First-principles data

## NiAs-type magnesium telluride, biaxially strained by -1.5% in the (11-20) plane
PBEsol results
low-frequency dielectric constant: 18
measured: unstrained MgTe (β, wurtzite, P63mc): static permittivity 6.1

## HfPt2Si2 (I4/mmm)
LDA results
V/N: 15 Å^3/atom

## S3Se3Sn2Zr (P3m1), biaxially strained by -0.5% in the (0001) plane
PET-OMat-S+D3(BJ) (machine-learned potential) results
ΔE vs. the undeformed cell: 0.523 meV per atom
half-trace of the in-plane stress tensor (compression negative): -0.713 GPa

## CaGeTe2 (P1)
optB88-vdW results
V/N: 32 Å^3/atom

## AgCs3K2Sb2 (R-3m), biaxially strained by -4.5% in the (0001) plane
PBEsol results
wavenumber of the lowest-lying optical phonon at the Brillouin zone centre (negative if imaginary): 43.03 cm-1

## CaCo2PbSi (I4mm)
HSE06 results
wavenumber of the lowest-lying optical phonon at the Brillouin zone centre (negative if imaginary): 129.9 cm-1

## CuGaSrZn (R3m)
PBEsol results
heat of formation: -0.3 eV atom⁻¹

## ordered In0.5Ga0.5As (I-42d)
LDA results
V/N: 25 Å^3/atom

## ILaO4Sb2 (P4/mmm)
HSE06 results
V/N: 18 Å^3/atom

## rhombohedral BaBiO3 (R-3)
SevenNet-l3i5 (machine-learned potential) results
remark: without LO-TO splitting
highest Γ-point phonon frequency: 457 cm-1
measured: BaBiO3 (monoclinic distorted perovskite, C2/m): highest zone-centre phonon 570 cm⁻¹ (Raman scattering)

## CdF2I2Rb2 (I4/mmm)
WC results
heat of formation: -2.0 eV atom⁻¹

## AuPd4In (P3m1)
PBEsol results
DOS near EF (about ±0.2 eV): 1.013 states/eV per atom
G_Hill: 36.77 GPa
aggregate Young's modulus Y (VRH): 102.7 GPa
elastic tensor component C11: 190.3 GPa
elastic tensor component C12: 144.7 GPa
elastic tensor component C13: 135.3 GPa

## CaAg2Sn (P4/mmm)
PET-OMat-S (machine-learned potential) results
G_Hill: 23.61 GPa
aggregate Young's modulus Y (VRH): 61.47 GPa
elastic tensor component C11: 74.37 GPa
elastic tensor component C12: 40.07 GPa
elastic tensor component C13: 34.07 GPa
elastic tensor component C33: 102.4 GPa

## Cr3Si-type Nb3Rh
r2SCAN results
Hill-averaged Poisson ratio: 0.309
longitudinal wave speed cL in a polycrystal: 6.040 km s⁻¹
polycrystalline transverse sound velocity: 3.173 km s⁻¹
Debye temperature ΘD from the average sound velocity: 410.6 K

## Cl2Fr2K2O (I4/mmm)
PBEsol results
elastic tensor component C33: 22.25 GPa
elastic tensor component C44: 1.71 GPa
Hill-averaged Poisson ratio: 0.324

## Al3As2Sb (P3m1)
rMGGAC results
direction-averaged hole mass mh (harmonic mean): 0.351 m₀